Simulation summary

tetragonal CsRuHgAs in P4/nmm; phonons alone in PBEsol, at 300 K; 300 K mean free path of conduction electrons: 6.0 nm
tetragonal Sr2CaMgSn2 in P-4m2, temperature: 600, doping: 20; r²SCAN; n-type Nv*K* at 600 K and a carrier density of 10²⁰ cm⁻³: 2.4; n-type power factor anisotropy at 600 K (best-axis peak over worst-axis value at the same doping): 1.1; p-type Fermi surface complexity factor Nv*K* at 10²⁰ cm⁻³ and 600 K: 1.4; ratio of the maximum p-type power factor along the best axis to the worst-axis power factor at the same carrier concentration and 600 K: 33.3; two-signed thermoelectric power at T = 600 K: 130 uV/K
tetragonal Zr5Ag4 in I4/mmm; r²SCAN; spectral width of the hyperbolic region: 0.00 eV; chroma: 2; L* value: 79; a*: 0.00; b* (yellowness/blueness): -2; lowest of the three principal plasma energies: 2.87 eV
monoclinic Ac3Ir in C2/m; r²SCAN; volumetric mass density: 8.64 g/cm^3; atomisation energy per atom: 4.92 eV atom⁻¹
cubic BaPd4Ge12 in Im-3; r²SCAN; atomic volume: 20 Å³ per atom
tetragonal AgBaO2 in P4/mmm; r²SCAN+rVV10; optical transmission window width above the lowest-energy plasmon: 0.00 eV; spectral width of the hyperbolic region: 1.75 eV; chroma: 32; L* value: 57; a*: 19; b* (yellowness/blueness): 26
orthorhombic GeS in Cmc2_1; HSE06; calculated direct gap Eg^dir: 1.11 eV [measured: GeS (Pnma): smallest direct gap 1.6 eV (single crystal, room-temperature absorption)]
LaAgBi2 in P4/nmm; r²SCAN; energy relative to the most stable decomposition products: -25 meV/atom; N(EF): 0.37 per eV per atom
Ca2H3I in P-3m1; r²SCAN+rVV10; pressure derivative of the average refractive index (dn/dP): 13.88 10⁻³ per GPa; maximum stress-optic coefficient: 18.9 per TPa; maximum acousto-optical figure of merit n⁶p²/(ρv³) for longitudinal sound waves: 10.78 10⁻¹⁵ s³/kg; highest value of the Brillouin figure n⁷p²/(ρv): 465 10⁻⁹ m² s/kg
LiHgB3O6 in P21/c; HSE06, of the electrons alone, at long wavelengths; refr. index: 1.646; refractive index anisotropy (Δn): 0.216
triclinic NaAlSiO4 in P1; r²SCAN+rVV10; magnetic moment: 0.0 μ_B/atom
PtCuIn3Sn in R3m; r²SCAN+rVV10; ΔEf: -0.3 eV atom⁻¹
cubic Pd2AgSn in Fm-3m; r²SCAN; spectral width of the hyperbolic region: 0.00 eV; lowest of the three principal plasma energies: 7.66 eV; absolute reflectance anisotropy between polarizations at 633 nm: 0 points; plasma frequency anisotropy ωp,mid/ωp,max along the principal axes: 1
rhombohedral Li2SrMnF6 in R3; r²SCAN+U; calculated VBM–CBM gap: 5.0 eV
rhombohedral Ge2TeI2 in R-3m; optB86b-vdW; volumetric mass density: 5.47 g/cm^3; energy relative to the most stable decomposition products: 20 meV/atom
Na3VS4 in P-421c; r²SCAN+rVV10; ΔEf: -1.2 eV atom⁻¹
tetragonal BaMgRh2H4 in P4/mmm; r²SCAN+rVV10; magnetic moment: 0.0 μ_B/atom
hexagonal Hf2InB2 in P6_3/mmc; phonons alone in PBEsol, at 300 K; 300 K mean free path of conduction electrons: 12.9 nm
trigonal Sr2LaP2 in P-3m1; optB86b-vdW; magnetic moment: 0.0 μ_B/atom
arsenopyrite-type FeSbS, temperature: 300; Boltzmann equation in PET-MAD, on a structure that the potential relaxed and DFT didn't; average κL at room temperature (MLIP, BTE): 16.91 W/(m·K); highest principal lattice thermal conductivity at room temperature from the Peierls–Boltzmann equation with a machine-learned force field: 18.50 W/(m·K); smallest principal value of the MLIP-based BTE lattice thermal conductivity tensor at room temperature: 15.26 W/(m·K); κL,max/κL,min at room temperature (MLIP, BTE): 1.21; isotopically pure mean κL at room temperature (MLIP, BTE): 17.16 W/(m·K); MLIP-BTE average phonon linewidth normalized by frequency at room temperature: 0.4 %
cubic (NH4)2PdCl6 in Fm-3m; HSE06+D3; atomic volume: 13 Å³ per atom
tetragonal TaO2F in P4/mmm; r²SCAN+rVV10; calculated VBM–CBM gap: 2.0 eV [measured: TaO2F (perovskite-type with empty A site, Pm-3m): band gap 4.1 eV (powder, diffuse reflectance)]
triclinic KGa2I2Br5 in P1; r²SCAN+rVV10; calculated direct gap Eg^dir: 3.49 eV
delafossite SmCuO2; r²SCAN; ΔEf: -2.5 eV atom⁻¹